Task: estimate the MS-PBEl result for intermetallic GdNi₄Ga₂Al in R3̄m, no. 166.
Answer: electronic DOS in a window of about ±0.2 eV centered on the Fermi energy 0.512 states/eV per atom, spin polarisation of the electronic states near the Fermi level -8.84 % and largest local magnetic moment (spin contribution) 6.918 Bohr magnetons

Task: estimate the r²SCAN result for 2H-CuAlO2 in P63/mmc (+2.4% uniaxial strain along [11-20], other dimensions held).
Answer: effective mass of electrons 0.71 m_e

Task: estimate the r2SCAN+D3(BJ) result for GaAl2As3 in P3m1.
Answer: direction-averaged hole mass mh (harmonic mean) 0.231 m_e

Task: estimate the GGA-PBEsol result for cubic TiS2 in Fd-3m (-2% biaxial strain in the (110) plane).
Answer: volume 18.0 A^3/atom
Experimentally, unstrained TiS2 (C2/m) has a volume of 39.12 Å³/atom (diffraction).

Q: What does GGA-PBEsol give for Ba₂RuHgN (barium ruthenium mercury nitride) in P4/mmm, no. 123?
A: The C33 is 279.9 GPa, the C44 is 22.46 GPa, the Poisson's ratio νH in the Hill approximation is 0.297, the polycrystalline longitudinal sound velocity is 3.634 km/s, the transverse acoustic velocity vT in polycrystalline form is 1.952 km/s and the ΘD (elastic) is 222.6 K.

Task: estimate the PET-OMat-S (machine-learned potential) result for Zr₄Ni₄Si₃Ge in Pm, no. 6.
Answer: lowest optical phonon frequency at Γ (imaginary shown as negative) 77.00 cm⁻¹

Task: estimate the GAM result for Ba₂PbSn₂O₇ (barium lead tin oxide) in I4/mmm, no. 139 (under an applied pressure of 10 GPa).
Answer: volume 14.8 A^3/atom

Task: estimate the PET-OMAD-S (machine-learned potential) result for CaMgSb2 in I4/mmm.
Answer: C44 26.42 GPa, Poisson's ratio νH in the Hill approximation 0.188, polycrystalline longitudinal sound velocity 3.982 km/s, transverse acoustic velocity vT in polycrystalline form 2.468 km/s and ΘD (elastic) 271.2 K